r2SCAN meta-GGA gives NaAlSi (#129) a mean atomic volume of 21 A^3/atom. In the lab, it shows a volume of 21.03 Å³/atom (diffraction).
r2SCAN meta-GGA gives Ca3(PO4)2 (R-3) an ε_inf of 3.03, a minimum optical vibrational frequency of 66 cm⁻¹, a highest optical phonon frequency for q → 0 including the nonanalytic term of 1196 cm⁻¹ and a dielectric factor 1/ε∞ − 1/ε0 in the Fröhlich coupling of 0.289.
HSE06 hybrid DFT predicts that NaInBr3 (#148) has a calculated smallest valence-to-conduction band separation at the same k-point of 2.86 eV.
r2SCAN meta-GGA predicts that NaAgCdAs2 (#119) has a magnetization M of 0.0 μ_B/atom.